{"compound": "MoPt2", "space_group": "Immm", "system": "uniaxial [010] strain of -3%", "method": "DFT-PBEsol", "lowest optical phonon at the zone centre (negative if imaginary) [cm⁻¹]": 118.0}
{"compound": "CuInGeO4", "space_group": "I-4", "method": "DFT-r2SCAN", "lowest optical phonon at the zone centre (negative if imaginary) [cm⁻¹]": -50.12}
{"compound": "NaBiSn2O6", "space_group": "Imm2", "method": "DFT-PBEsol", "lowest optical phonon at the zone centre (negative if imaginary) [cm⁻¹]": -50.24, "mean electronic relative permittivity": 5.305, "long-wavelength refractive index (mean over directions)": 2.303}
{"compound": "NbVO5", "space_group": "Pmn21", "method": "DFT-PBEsol", "lowest optical phonon at the zone centre (negative if imaginary) [cm⁻¹]": 37.69, "mean electronic relative permittivity": 5.657, "long-wavelength refractive index (mean over directions)": 2.378}
{"compound": "Mn2FeB2", "space_group": "Cmmm", "method": "PET-OMat-S (machine-learned potential)", "lowest optical phonon at the zone centre (negative if imaginary) [cm⁻¹]": 216.5}
{"compound": "V4NiGaC2", "space_group": "P-6m2", "method": "DFT-PBEsol", "lowest optical phonon at the zone centre (negative if imaginary) [cm⁻¹]": 92.57, "resistivity from phonons at 300 K (in the basal plane) [μΩ cm]": 35.05, "resistivity from phonons at 300 K (along c) [μΩ cm]": 100.2, "electron-phonon coupling constant λ": 0.321, "electrons' mean free path at 300 K [nm]": 4.025}
{"compound": "ordered In0.25Ga0.75Sb0.25As0.75", "space_group": "Pm", "method": "DFT-PBEsol", "lowest optical phonon at the zone centre (negative if imaginary) [cm⁻¹]": 41.29}
{"compound": "AlB2-type VB2", "space_group": "P6/mmm", "method": "HSE12s", "lowest optical phonon at the zone centre (negative if imaginary) [cm⁻¹]": 490.3}
{"compound": "In2GaN3", "space_group": "P3m1", "method": "DFT-PBEsol", "lowest optical phonon at the zone centre (negative if imaginary) [cm⁻¹]": 69.52}
{"compound": "ordered In0.5Ga0.5N", "space_group": "R-3m", "system": "at a pressure of 1.5 GPa", "method": "DFT-r2SCAN", "remark": "doubtful: the pseudopotential, basis or grid may have caused an error", "lowest optical phonon at the zone centre (negative if imaginary) [cm⁻¹]": 143.5}
{"compound": "SrYPt2Zn2", "space_group": "P-3m1", "method": "BEEF-vdW", "lowest optical phonon at the zone centre (negative if imaginary) [cm⁻¹]": 57.41}
{"compound": "Zr2N2Se", "space_group": "P63/mmc", "system": "(0001) biaxial strain, ε = -1%", "method": "DFT-PBEsol", "lowest optical phonon at the zone centre (negative if imaginary) [cm⁻¹]": 74.57}
{"compound": "ordered MoGe0.5Sn0.5", "space_group": "R-3m", "method": "DFT-r2SCAN", "lowest optical phonon at the zone centre (negative if imaginary) [cm⁻¹]": -43.66}
{"compound": "GaAl2As3", "space_group": "Imm2", "method": "DFT-r2SCAN", "lowest optical phonon at the zone centre (negative if imaginary) [cm⁻¹]": 85.79, "mean lattice thermal conductivity at 300 K [W/(m K)]": 46.25, "mean lattice thermal conductivity at 300 K with a single isotope of each element [W/(m K)]": 47.00}
{"compound": "alpha-CO", "space_group": "P213", "system": "at a pressure of 1 GPa", "method": "r2SCAN+D3(BJ)", "lowest optical phonon at the zone centre (negative if imaginary) [cm⁻¹]": 60.10}
{"compound": "BaFe2C2", "space_group": "I4/mmm", "system": "(001) biaxial strain, ε = +1.5%", "method": "MACE-MPA-0 (machine-learned potential)", "lowest optical phonon at the zone centre (negative if imaginary) [cm⁻¹]": 54.80}
{"compound": "Cs2KAlCl6", "space_group": "Fm-3m", "method": "r2SCAN+D3(BJ)", "lowest optical phonon at the zone centre (negative if imaginary) [cm⁻¹]": 34.33, "mean electronic relative permittivity": 2.628, "long-wavelength refractive index (mean over directions)": 1.621, "birefringence (extraordinary less ordinary index)": 0.000}
{"compound": "GaCl2I", "space_group": "P-1", "method": "r2SCAN+D3(BJ)", "lowest optical phonon at the zone centre (negative if imaginary) [cm⁻¹]": 35.36}
{"compound": "NiCuGe", "space_group": "Amm2", "method": "DFT-PBEsol", "lowest optical phonon at the zone centre (negative if imaginary) [cm⁻¹]": 80.12}
{"compound": "NaCaLaBr6", "space_group": "P3", "system": "(11-20) biaxial strain, ε = -0.75%", "method": "DFT-PBEsol", "lowest optical phonon at the zone centre (negative if imaginary) [cm⁻¹]": 45.75, "mean electronic relative permittivity": 4.302, "long-wavelength refractive index (mean over directions)": 2.074}
{"compound": "GaAs", "space_group": "P42/mnm", "system": "(001) biaxial strain, ε = +2.4%", "method": "DFT (LDA)", "lowest optical phonon at the zone centre (negative if imaginary) [cm⁻¹]": 16.82}
{"compound": "Ta3Ag", "space_group": "Pm-3n", "method": "DFT-PBEsol", "lowest optical phonon at the zone centre (negative if imaginary) [cm⁻¹]": 75.34}
{"compound": "Pd3TeS3Se2", "space_group": "Cm", "method": "DFT-PBEsol", "lowest optical phonon at the zone centre (negative if imaginary) [cm⁻¹]": 80.96}
{"compound": "MgY2ZrN4", "space_group": "I-42m", "method": "DFT-r2SCAN", "lowest optical phonon at the zone centre (negative if imaginary) [cm⁻¹]": 175.8, "mean electronic relative permittivity": 5.862, "long-wavelength refractive index (mean over directions)": 2.421, "birefringence (extraordinary less ordinary index)": 0.050}
{"compound": "ordered Cs1.5Na1.5P", "space_group": "R-3m", "method": "PET-OMat-S (machine-learned potential)", "lowest optical phonon at the zone centre (negative if imaginary) [cm⁻¹]": 17.27}
{"compound": "TlLiCa3O4", "space_group": "Cm", "method": "DFT-PBEsol", "lowest optical phonon at the zone centre (negative if imaginary) [cm⁻¹]": 15.46, "mean electronic relative permittivity": 4.671, "long-wavelength refractive index (mean over directions)": 2.161}
{"compound": "ordered Cd0.6Hg0.4Se0.2Te0.8", "space_group": "R3m", "system": "(10-10) biaxial strain, ε = -1.6%", "method": "DFT-PBEsol", "lowest optical phonon at the zone centre (negative if imaginary) [cm⁻¹]": 15.55}
{"compound": "YVO4", "space_group": "I41/amd", "system": "at a pressure of 3 GPa", "method": "DFT-PBEsol", "lowest optical phonon at the zone centre (negative if imaginary) [cm⁻¹]": 63.02, "mean lattice thermal conductivity at 300 K [W/(m K)]": 8.316, "lattice thermal conductivity across the c axis at 300 K [W/(m K)]": 7.596, "lattice thermal conductivity along the c axis at 300 K [W/(m K)]": 9.755, "mean lattice thermal conductivity at 300 K with a single isotope of each element [W/(m K)]": 8.322, "lab value": "YVO4 (I41/amd): thermal conductivity 9.5 W/(m K) (single crystal, along c, undoped, approximate literature average); YVO4 (I41/amd) at ambient pressure: thermal conductivity 8.9 W/(m K) (in the basal plane, 295 K, quasi-one-dimensional flash method), thermal conductivity 12.1 W/(m K) (along c, 295 K, quasi-one-dimensional flash method)"}
{"compound": "ordered Ge0.375Si0.625", "space_group": "R3m", "system": "uniaxial [0001] strain of -0.8%", "method": "GFN1-xTB (tight binding)", "lowest optical phonon at the zone centre (negative if imaginary) [cm⁻¹]": 51.96}
{"compound": "ZrIn2Ga", "space_group": "I4/mmm", "system": "at a pressure of 1 GPa", "method": "DFT-PBEsol", "lowest optical phonon at the zone centre (negative if imaginary) [cm⁻¹]": 90.17}
{"compound": "NiAs-type AlAs", "space_group": "P63/mmc", "system": "uniaxial [0001] strain of +2%", "method": "GFN1-xTB (tight binding)", "remark": "doubtful: it relaxed to a cell whose proportions differ from the given one's by over 8%", "lowest optical phonon at the zone centre (negative if imaginary) [cm⁻¹]": 106.8}
{"compound": "SnTe", "space_group": "Pnma", "method": "DFT (LDA)", "lowest optical phonon at the zone centre (negative if imaginary) [cm⁻¹]": 18.30}